Q: What does HSE06 give for a neutral chromium vacancy (site 2 of 3) in orthorhombic NbCrCo (No. 38) (pure-element reservoirs, 36-atom supercell) (remark: doubtful: it includes the strain energy of another functional's geometry)?
A: The ΔE_f is 1.1 eV.

Task: estimate the HSE03 result for a (100)-oriented surface of tetragonal CaAuCuGe2 (No. 119) (4.2 Å thick layer).
Answer: calculated VBM–CBM gap 0.0 eV

Q: What does r2SCAN give for a (100)-oriented surface of tetragonal YOs2Si2 (No. 139) (8.2 Å thick layer)?
A: The E_surf is 2.6 J/m².

Task: estimate the r2SCAN result for orthorhombic Ti3Cu4Si4 (No. 71).
Answer: E_f -0.5 eV per atom

Task: estimate the r2SCAN+D3(BJ) result for a neutral lead-on-calcium antisite in trigonal Ca2PbI6 (No. 162) (pure-element reservoirs, 27-atom supercell).
Answer: ΔE_f 3.4 eV

Q: What does r2SCAN give for tetragonal YTaGe (No. 139)?
A: The mean density of states in a window of roughly ±0.4 eV centred on E_F is 0.810 states/eV per atom.

Q: What does HSE12 give for monoclinic Cu2TeSe3 (No. 9)?
A: The calculated VBM–CBM gap is 1.4 eV.

Q: What does TM give for trigonal MgZn5Se4Te2 (No. 157)?
A: The reciprocal of the direction-averaged inverse hole effective mass is 0.308 m0.

Task: estimate the PBEsol result for a (010) film of InSn5 (approximately 14 Å in thickness, {110}-oriented in the parent tetragonal frame, lead in place of the outermost tin).
Answer: work function 3.7 eV

Task: estimate the r2SCAN result for zirconium substituting for niobium (site 2 of 2) in trigonal PtTiNb2S8 (No. 156) (sublattice concentration 1/8) (remark: doubtful: it includes the strain energy of another functional's geometry).
Answer: energy of substitution -1.6 eV

Task: estimate the PBEsol result for phosphorus substituting for tellurium (next to 3 Ge and 3 Te) in rhombohedral GeSb2Te4 (No. 166) (sublattice concentration 1/16).
Answer: energy of substitution 0.8 eV

Q: What does optPBE-vdW give for a (10-10)-oriented surface of hexagonal U2Co3Si (No. 194) (4.4 Å thick layer)?
A: The calculated VBM–CBM gap is 0.0 eV.

Q: What does OFR2 give for Se substituting for C (site 2 of 2) in AgC2N3 (Pnma) (1 in 16)?
A: The calculated largest eigenvalue gap in the neighborhood of the Fermi level is 1.612 eV and the calculated energy separation between the highest filled and lowest empty states is 1.110 eV.

Task: estimate the vdW-DF2 result for a (001)-oriented surface of orthorhombic LuInO3 (No. 62) (10.8 Å thick layer).
Answer: ionization potential (IP) 6.3 eV

Q: What does LDA give for the (100) surface of FeCo4Ni8 (C2/m) (11.6 Å film)?
A: The magnetic moment is 1.1 μ_B/atom.

Task: estimate the PBEsol result for the (101) surface of Pb2SeTe (I41/amd) (11.2 Å film).
Answer: calculated lowest direct band-gap energy E_dir 0.707 eV
Measurements on bulk PbSe0.5Te0.5 (alloy, Fm-3m) find a band gap of 0.3 eV (300 K, optical gap).

Task: estimate the LDA result for orthorhombic CdHg3Te4 (No. 31).
Answer: calculated VBM–CBM gap 0.0 eV

Task: estimate the HSE06 result for tetragonal NiCuTe (No. 129).
Answer: mean density of states in a window of roughly ±0.2 eV centred on E_F 0.331 states/eV per atom

Q: What does HSE06 give for Ba3LaRu2O9 (P63/mmc)?
A: The calculated largest eigenvalue gap in the neighborhood of the Fermi level is 1.436 eV, the calculated energy separation between the highest filled and lowest empty states is 0.000 eV and the maximum local spin moment is 1.055 μ_B.
As measured, it has an ordered moment of 1.3 μB (for Ru, at 1.5 K, by neutron powder diffraction, on a polycrystal).

Q: What does HSE06 give for gallium substituting for silicon (6-fold site) in benitoite-type BaSi4O9 (sublattice concentration 1/8) (remark: doubtful: it includes the strain energy of another functional's geometry)?
A: The energy of substitution is 5.8 eV.

Q: What does HSE06 give for a (110)-oriented surface of tetragonal NiAu3 (No. 123) (6.1 Å thick layer) (remark: doubtful)?
A: The mean density of states in a window of roughly ±0.2 eV centred on E_F is 0.346 states/eV per atom.

Q: What does PBEsol give for a sheet of WMo2Se3Te3 (remark: doubtful)?
A: The ionization potential (IP) is 4.9 eV.

Task: estimate the MS0 result for trigonal Co2NiCu3 (No. 156).
Answer: mean density of states in a window of roughly ±0.2 eV centred on E_F 0.496 states/eV per atom, spin polarization around the Fermi energy -36.25 % and maximum local spin moment 1.878 μ_B

Task: estimate the r2SCAN+rVV10 result for Ti3Co5Al2 (P4/mmm).
Answer: magnetic moment 0.3 μ_B/atom